## ordered Mo0.25W0.75 in P4/mmm, tetragonal
DFT-HSE06 results
calculated E_gap: 0.00 eV

## CsKNb2O6 in R3m, rhombohedral
r2SCAN+D3(BJ)-ATM results
calculated E_gap: 3.17 eV

## NbMoSeTe3 in P3m1, trigonal, (0001) plane strained biaxially by +3%
r2SCAN+rVV10 results
calculated E_gap: 0.00 eV

## BeZnB in F-43m, cubic
DFT-HSE06 results
calculated E_gap: 0.00 eV

## Au2Ga2Te3Se in C2, monoclinic, (001) plane strained biaxially by -2.4%
DFT-HSE06 results
calculated E_gap: 0.29 eV

## ScZr2MgN in P4/mmm, +0.8% biaxial strain in the (001) plane
HISS results
calculated E_gap: 0.00 eV

## Y2InP in C2/m, monoclinic
N12 results
calculated E_gap: 0.00 eV

## CaZrN2 in R-3m
DFT-HSE06 results
calculated E_gap: 1.40 eV

## PtPdTe3S in Cm
HSE06+D3(BJ) results
calculated E_gap: 0.00 eV

## stishovite (silica) in P42/mnm, tetragonal, ε_[100] = -2%, uniaxial
DFT-HSE06 results
calculated E_gap: 7.78 eV
measured: unstrained SiO2 (P42/mnm): optical gap 8.75 eV (single crystal, 290 K, optical absorption threshold)

## Cd4ZnS4Se in R3m, rhombohedral
r2SCAN+rVV10 results
calculated E_gap: 1.53 eV

## ordered Hg0.25Cd0.75Te in I-42m, tetragonal
HSEsol results
calculated E_gap: 0.96 eV
measured: Hg0.25Cd0.75Te (alloy, F-43m): optical gap 1.15 eV (film, electrodeposited as x = 0.72, annealed at 300 C with Hg loss, optical absorption)

## RbLi2O3 in Imm2, orthorhombic
DSH results
calculated E_gap: 6.30 eV

## HfSc3Ni2 in Fmm2, orthorhombic
HSEsol results
calculated E_gap: 0.00 eV

## BaSr2O3 in Cmcm, orthorhombic
DFT-HSE06 results
calculated E_gap: 4.16 eV

## CsRbH2Se2 in Pm, monoclinic
DFT-HSE06 results
calculated E_gap: 3.64 eV

## CsRb2Au3Bi2 in R-3m, rhombohedral
HISS+SOC results
calculated E_gap: 1.37 eV

## wurtzite ZnO in P63mc, +2.4% biaxial strain in the (10-10) plane
DD-r2SCANH results
calculated E_gap: 3.14 eV
measured: unstrained ZnO (P63mc): band gap 3.44 eV

## zirconium disulfide in P63mc, hexagonal
HSE06+D3(BJ) results
calculated E_gap: 1.78 eV
measured: ZrS2 (phase not stated): band gap 1.7 eV (bulk)

## Be2Zn2TeSe3 in Pm, +2% biaxial strain in the (100) plane, other dimensions held
DFT-HSE06 results
calculated E_gap: 2.25 eV

## HfPb2GeO8 in Immm, orthorhombic, same cell size and shape as HfSn2GeO8
TASK results
calculated E_gap: 2.01 eV

## ordered MgS0.2Se0.8 in Immm, orthorhombic
GW (G0W0@r2SCAN) results
calculated E_gap: 3.14 eV

## BaSrAg2P2 in P-3m1, -3.6% biaxial strain in the (0001) plane, other dimensions held
N12 results
calculated E_gap: 0.00 eV

## RbKAu2C4 in P-4m2, tetragonal
GW (G0W0@r2SCAN) results
calculated E_gap: 3.56 eV